First-principles data

- Ba8As4OH2 in #139, using the Ba8Sb4OH2 cell parameters: BLYP calculated energy gap 0.8 eV
- GeSiO4 in #82: HSE06@PBE calculated energy gap 6.7 eV
- gamma-Si3N4 in Fd-3m, at 4.5 GPa: PBEsol calculated energy gap 3.3 eV; vs experiment: Si3N4 (γ, spinel, Fd-3m) at ambient pressure: band gap = 5.05 eV
- CsLiSnN2 in #115, +1% biaxial strain parallel to (001): PBE0@PBE calculated energy gap 2.1 eV
- HfSe2, sheet, on the lattice of HfS2: LDA calculated energy gap 0.0 eV
- FeTi2S2Se2 in #12, P = 20 GPa: PBE calculated energy gap 0.0 eV
- Sr2ZrTiO6 in #87: mBJ calculated energy gap 3.5 eV
- BaSrHfTiO6 in #25: B3LYP calculated energy gap 4.5 eV
- GeSi7 in Amm2, -0.5% uniaxial strain along [001]: GFN1-xTB (tight binding) calculated energy gap 0.3 eV
- chalcopyrite MgSiN2, -1.2% biaxial strain parallel to (001): HSE06@PBE calculated energy gap 4.8 eV; vs experiment: unstrained MgSiN2 (Pna21): band gap = 5.6 eV (X-ray emission and absorption)
- In2AlB3N6 in #174: HSEsol calculated energy gap 3.1 eV
- calcite-type VBO3 in R-3c, +1% biaxial strain in the (0001) plane, other dimensions held: revPBE calculated energy gap 0.0 eV
- TaTe4 in P4/mcc: HSE06 calculated energy gap 0.0 eV; vs experiment: band gap = 0 eV (metallic, no gap)
- AuAgTe4 in P2/c, -4.5% biaxial strain in the (100) plane: HSE03 calculated energy gap 0.0 eV; vs experiment: unstrained AuAgTe4 (P2/c): band gap = 0 eV (metallic, no gap)
- Mn4GaAlB4 in #12, +1.5% biaxial strain parallel to (010): r2SCAN calculated energy gap 0.0 eV
- Ga2SeS in #186: GW (G₀W₀@PBEsol) calculated energy gap 2.0 eV